First-principles data

According to r2SCAN meta-GGA, LaIrO4 (space group P2_1/c) has a volume of 13.3 Å³ per atom.
According to HSE06 hybrid DFT, Li3Mg13Al13As4Se8S20 (space group P-42m) has a calculated band gap of 3.65 eV.
According to r2SCAN meta-GGA, CrFeCo4Si2 (space group P4/mmm) has a largest atomic moment of 3.01 μB, a magnetisation of 1.33 T, a size of the spin polarisation at Fermi level of 100 % and a lead of parallel spins over the best other order of 93 meV per magnetic atom. Measurements on Co2Fe0.5Cr0.5Si (alloy, cubic L2_1 Heusler, Fm-3m) find a saturation moment per atom of 1.1 μB (5 K, vibrating sample magnetometry up to 50 kOe).
According to r²SCAN+rVV10, interstitial H in Be2GeSiAs4 (space group P2221) (remark: sensitive to the k-mesh) has a binding energy of one added H atom of -1.77 eV.